DFT results

URuSi [No. 62], (112) facet
functional: r²SCAN
E_surf: 1.69 J/m²

Cd11In [No. 141], (112) facet
functional: r²SCAN
E_surf: 0.52 J/m²

double perovskite Ba2ScNbO6 [Fm-3m], (211) surface
functional: r²SCAN
E_surf: 1.38 J/m²

CrTiVTe4 [No. 8]
functional: r²SCAN
remark: only rough, in a semimetal
ratio of the second-largest to the largest principal plasma energy: 0.94

ordered Hf0.25Zr0.75C [No. 221]
functional: r²SCAN
300 K resistivity of 8-nm-wide square nanowires calculated with the r²SCAN functional: 45.1 uOhm cm

BaBi2O6 [No. 162]
functional: strained cells' stresses (r2SCAN+rVV10)
longitudinal modulus used as AMSET input: 124 GPa

Rb2CuBr5 [P4/mmm]
functional: r2SCAN+rVV10
magnetic moment: 0.00 μB/atom

Sc2Fe12P7 [No. 174], spin polarisation off
functional: r²SCAN
calculated electronic band gap: 0.00 eV

Cu2ZnSiSe3S [No. 8], (001) facet
functional: r2SCAN+rVV10
remark: may be polar
E_surf: 1.10 J/m²

ScTi2N3 [No. 164]
functional: r²SCAN
compression modulus: 267 GPa

CaSbO2Cl [No. 11]
functional: G0W0 from r2SCAN, with spin-orbit coupling where it matters, averaged at 300 K, over all directions
average hole effective mass (G0W0): 1.434 mₑ

Ag2CuCoO4 [No. 10]
functional: r2SCAN+U+rVV10
ρ: 7.49 g/cm³
formation energy with respect to competing phases: 11 meV atom⁻¹

Ti2MnB2 [No. 127]
functional: r2SCAN, from the Fermi surface
mean plasma frequency: 3.31 eV

MnFeAl [No. 129]
functional: r²SCAN
calculated electronic band gap: 0.00 eV

Ag25Bi3O18 [No. 147]
functional: r2SCAN+rVV10
atomic volume: 15.6 Å3/atom
measured: volume 15.77 Å³/atom (diffraction)

BeCdSi2P4 [I-4]
functional: AMSET without the carriers' screening of phonons (r2SCAN's bands fitted to HSE06's, with spin-orbit coupling)
hole mobility at 600 K (AMSET): 77 cm² V⁻¹ s⁻¹
(S²σ)_max for hole doping (AMSET, T = 600 K): 38.6 μW/(cm K²)
p-type Seebeck coefficient S (10¹⁹ cm⁻³, 600 K, AMSET): 429 uV/K
peak p-type ZT at 600 K with an assumed lattice thermal conductivity: 1.14
second-best-axis μp at 600 K computed with AMSET: 80 cm² V⁻¹ s⁻¹
polar optical phonon scattering rate of holes in the pure crystal at 600 K: 32.9 per ps

Dy3Pt5Ga6 [No. 71], double counting: fixed, bands: r2scan, kelvin: 600
functional: r2SCAN+DMFT at 600 K with a fixed double counting, paramagnetic, with an assumed rate for phonons
remark: with mostly assumed scattering
ρ_DMFT(600 K): 39 uOhm cm
DMFT Seebeck coefficient at 600 K: 1.2 uV/K

Y3AuO [No. 62], (021) facet
functional: r2SCAN+rVV10
electron work function: 3.46 eV

ScHfRuRh [F-43m]
functional: r²SCAN
compression modulus: 179 GPa

TaPd5 [No. 65]
functional: r²SCAN
ρ: 13.00 g/cm³
formation energy with respect to competing phases: -11 meV atom⁻¹
cohesive energy per atom: 5.13 eV per atom
DOS at the Fermi level: 0.47 per eV per atom

ZnFeSn2O6 [No. 1]
functional: r2SCAN+U
compression modulus: 161 GPa

Nd3N2 [No. 164]
functional: r²SCAN
compression modulus: 77 GPa

Lu3HfAs4 [No. 65]
functional: the Boltzmann equation for a metal (r2SCAN, scaled by Ziman's formula, with PBEsol's spin-orbit correction)
r2SCAN Ziman electron-phonon resistivity at 77 K, SOC-corrected where applicable: 3.17 uOhm cm

Mn3Co4Si [No. 139]
functional: r²SCAN
maximum on-site magnetic moment: 3.12 μB
saturation magnetic polarisation Js: 1.69 T
spin polarization ratio at the Fermi energy (absolute value): 99 %
magnetic energy difference ΔE = E_other − EFM (lowest-energy other order): 106 meV per magnetic atom